First-principles data

With DFT-PBEsol, we obtain for Zr2AuAg (space group Cmmm) a calculated energy band gap of 0.00 eV.
With DD-PBE0, we obtain for tetragonal lead(II) oxide a calculated energy band gap of 1.99 eV. Experimentally, it has a band gap of 1.94 eV (300 K, optical absorption).
Calculations on HfNbSi2C4 (space group P3m1) (-2.25% biaxial strain in the (0001) plane, other dimensions held) with DFT-r2SCAN yield a calculated energy band gap of 0.00 eV.
Calculations on ordered BeHg₀.₅Zn₀.₅Se₂ (space group No. 156) with B3PW91 yield a calculated energy band gap of 1.79 eV.